* CaIn2SnO6 in R-3: GGA-PBEsol c33 110.3 GPa, c44 36.66 GPa, ν_H 0.266, speed of sound (longitudinal, polycrystalline) 5.504 km/s, transverse acoustic velocity v_T in polycrystalline form 3.107 km/s, Debye temperature derived from elastic moduli 423.3 K
* SrAgAs in P-6m2: HSE c33 85.20 GPa, c44 19.14 GPa, ν_H 0.263, speed of sound (longitudinal, polycrystalline) 3.952 km/s, transverse acoustic velocity v_T in polycrystalline form 2.242 km/s, Debye temperature derived from elastic moduli 252.1 K; vs expt.: SrAgAs (P63/mmc): Debye temperature = 220 K (single crystal, calorimetric, low-temperature Cp/T fit with T^3 and T^5 terms)
* YScSe in P4/nmm: r²SCAN c33 139.0 GPa, c44 55.82 GPa, ν_H 0.233, speed of sound (longitudinal, polycrystalline) 5.155 km/s, transverse acoustic velocity v_T in polycrystalline form 3.042 km/s, Debye temperature derived from elastic moduli 358.6 K
* Ca2PdGa3Al4 in P-4m2: r²SCAN c33 138.0 GPa, c44 32.00 GPa, ν_H 0.302, speed of sound (longitudinal, polycrystalline) 5.200 km/s, transverse acoustic velocity v_T in polycrystalline form 2.771 km/s, Debye temperature derived from elastic moduli 342.7 K
* NbAl5 in R32: HSEsol c33 295.1 GPa, c44 106.8 GPa, ν_H 0.185, speed of sound (longitudinal, polycrystalline) 7.789 km/s, transverse acoustic velocity v_T in polycrystalline form 4.844 km/s, Debye temperature derived from elastic moduli 631.8 K
* CaPtN in P42/mmc: r²SCAN c33 123.7 GPa, c44 32.37 GPa, ν_H 0.315, speed of sound (longitudinal, polycrystalline) 4.721 km/s, transverse acoustic velocity v_T in polycrystalline form 2.452 km/s, Debye temperature derived from elastic moduli 318.6 K
* Ti2Al3Ru3 in R-3m: r²SCAN c33 317.5 GPa, c44 69.35 GPa, ν_H 0.320, speed of sound (longitudinal, polycrystalline) 6.221 km/s, transverse acoustic velocity v_T in polycrystalline form 3.202 km/s, Debye temperature derived from elastic moduli 435.9 K
* Y4PdAu2Zn in R-3m: HSE c33 134.6 GPa, c44 35.07 GPa, ν_H 0.313, speed of sound (longitudinal, polycrystalline) 3.926 km/s, transverse acoustic velocity v_T in polycrystalline form 2.050 km/s, Debye temperature derived from elastic moduli 240.8 K
* ordered Cs0.5K2.5P in P3m1: GGA-PBEsol c33 30.27 GPa, c44 5.10 GPa, ν_H 0.328, speed of sound (longitudinal, polycrystalline) 3.153 km/s, transverse acoustic velocity v_T in polycrystalline form 1.597 km/s, Debye temperature derived from elastic moduli 161.6 K
* CaZnGa3 in I-4m2: HSE c33 139.7 GPa, c44 45.03 GPa, ν_H 0.212, speed of sound (longitudinal, polycrystalline) 4.651 km/s, transverse acoustic velocity v_T in polycrystalline form 2.810 km/s, Debye temperature derived from elastic moduli 343.3 K
* InRuNi2C in P4/mmm: r²SCAN c33 479.7 GPa, c44 76.93 GPa, ν_H 0.324, speed of sound (longitudinal, polycrystalline) 5.994 km/s, transverse acoustic velocity v_T in polycrystalline form 3.060 km/s, Debye temperature derived from elastic moduli 444.6 K
* Ti2CoPtSi2 in R3m, on the lattice of Ti2CoNiSi2: r²SCAN c33 317.8 GPa, c44 56.63 GPa, ν_H 0.389, speed of sound (longitudinal, polycrystalline) 6.246 km/s, transverse acoustic velocity v_T in polycrystalline form 2.661 km/s, Debye temperature derived from elastic moduli 367.3 K
* Rb2CaBr2I2 in I4/mmm, on the lattice of Rb2CaCl2I2: GGA-PBEsol c33 34.75 GPa, c44 2.00 GPa, ν_H 0.353
* Rb2MgF2I2 in I4/mmm: GGA-PBEsol c33 23.48 GPa, c44 7.15 GPa, ν_H 0.297
* GeP in R-3m: r2SCAN+D3(BJ) c33 37.63 GPa, c44 16.18 GPa, ν_H 0.194
* ZrAgAl in P-62m, on the lattice of ZrPtAl: r²SCAN (remark: doubtful: it relaxed to a cell whose proportions differ from the given one's by over 8%) c33 188.1 GPa, c44 97.33 GPa, ν_H 0.332, speed of sound (longitudinal, polycrystalline) 5.720 km/s, transverse acoustic velocity v_T in polycrystalline form 2.870 km/s, Debye temperature derived from elastic moduli 367.5 K
* TaNb7 in I4/mmm: HSE c33 262.4 GPa, c44 20.45 GPa, ν_H 0.429, speed of sound (longitudinal, polycrystalline) 4.795 km/s, transverse acoustic velocity v_T in polycrystalline form 1.693 km/s, Debye temperature derived from elastic moduli 219.1 K
* LuAsO3 in R3m: HSE c33 77.97 GPa, c44 21.66 GPa, ν_H 0.355, speed of sound (longitudinal, polycrystalline) 4.426 km/s, transverse acoustic velocity v_T in polycrystalline form 2.096 km/s, Debye temperature derived from elastic moduli 274.8 K
* ScCo2Ga4 in R-3m, on the lattice of ScIr2Ga4: r²SCAN c33 138.4 GPa, c44 32.57 GPa, ν_H 0.307, speed of sound (longitudinal, polycrystalline) 4.393 km/s, transverse acoustic velocity v_T in polycrystalline form 2.318 km/s, Debye temperature derived from elastic moduli 306.1 K
* body-centered tetragonal NbO2 in I41/a: r²SCAN c33 393.5 GPa, c44 91.98 GPa, ν_H 0.330, speed of sound (longitudinal, polycrystalline) 7.822 km/s, transverse acoustic velocity v_T in polycrystalline form 3.943 km/s, Debye temperature derived from elastic moduli 578.9 K; vs expt.: C33 = 388 GPa (low-temperature phase (distorted rutile), at low temperature), C44 = 94 GPa (single crystal, 293 K), Poisson's ratio = 0.319 (tetragonal, 296 K, Hill average from single-crystal constants, ultrasonic pulse), longitudinal speed of sound = 7.877 km/s (tetragonal, 298 K, Hill average from single-crystal constants, ultrasonic pulse), transverse speed of sound = 4.069 km/s (tetragonal, 298 K, Hill average from single-crystal constants, ultrasonic pulse), Debye temperature = 594.8 K (tetragonal, 296 K, from elastic constants, Hill average of measured single-crystal constants)
* SrCuSn2Ge in I4mm: GGA-PBEsol c33 96.82 GPa, c44 33.30 GPa, ν_H 0.331, speed of sound (longitudinal, polycrystalline) 3.756 km/s, transverse acoustic velocity v_T in polycrystalline form 1.889 km/s, Debye temperature derived from elastic moduli 221.3 K
* CaZnGe2O6 in R-3: GGA-PBEsol c33 174.4 GPa, c44 31.28 GPa, ν_H 0.284, speed of sound (longitudinal, polycrystalline) 6.471 km/s, transverse acoustic velocity v_T in polycrystalline form 3.553 km/s, Debye temperature derived from elastic moduli 509.9 K
* ordered TiTa0.5Nb0.5CuAl5 in I4/mmm: HSE c33 219.7 GPa, c44 73.12 GPa, ν_H 0.242, speed of sound (longitudinal, polycrystalline) 6.576 km/s, transverse acoustic velocity v_T in polycrystalline form 3.835 km/s, Debye temperature derived from elastic moduli 507.1 K
* HgZn5S5Se in P3m1: r²SCAN c33 143.9 GPa, c44 24.70 GPa, ν_H 0.318, speed of sound (longitudinal, polycrystalline) 4.691 km/s, transverse acoustic velocity v_T in polycrystalline form 2.424 km/s, Debye temperature derived from elastic moduli 292.8 K
* ScPt3Ge in P4mm: GGA-PBEsol c33 237.0 GPa, c44 23.97 GPa, ν_H 0.350, speed of sound (longitudinal, polycrystalline) 3.989 km/s, transverse acoustic velocity v_T in polycrystalline form 1.914 km/s, Debye temperature derived from elastic moduli 245.2 K
* Ba2NiAg3Si2 in P3m1: GGA-PBEsol c33 88.08 GPa, c44 14.11 GPa, ν_H 0.323, speed of sound (longitudinal, polycrystalline) 3.755 km/s, transverse acoustic velocity v_T in polycrystalline form 1.920 km/s, Debye temperature derived from elastic moduli 225.1 K
* Na2SiMoN4 in I-4: GGA-PBEsol c33 109.8 GPa, c44 57.05 GPa, ν_H 0.259, speed of sound (longitudinal, polycrystalline) 6.375 km/s, transverse acoustic velocity v_T in polycrystalline form 3.639 km/s, Debye temperature derived from elastic moduli 505.4 K
* ZrSi3 in Pm-3m: DFT-LDA c33 150.3 GPa, c44 62.51 GPa, ν_H 0.335, speed of sound (longitudinal, polycrystalline) 6.256 km/s, transverse acoustic velocity v_T in polycrystalline form 3.115 km/s, Debye temperature derived from elastic moduli 420.6 K
* NbSi5C6 in P-4m2: GFN1-xTB (tight binding) c33 281.4 GPa, c44 100.3 GPa, ν_H 0.276, speed of sound (longitudinal, polycrystalline) 9.216 km/s, transverse acoustic velocity v_T in polycrystalline form 5.124 km/s, Debye temperature derived from elastic moduli 747.8 K
* CsK2Cl3 in P-3m1: r²SCAN c33 25.83 GPa, c44 14.01 GPa, ν_H 0.283, speed of sound (longitudinal, polycrystalline) 3.382 km/s, transverse acoustic velocity v_T in polycrystalline form 1.860 km/s, Debye temperature derived from elastic moduli 189.3 K
* BaAl2Ga2O7 in P63/m, at 4.5 GPa: HSEsol c33 356.6 GPa, c44 82.24 GPa, ν_H 0.301, speed of sound (longitudinal, polycrystalline) 7.558 km/s, transverse acoustic velocity v_T in polycrystalline form 4.032 km/s, Debye temperature derived from elastic moduli 591.7 K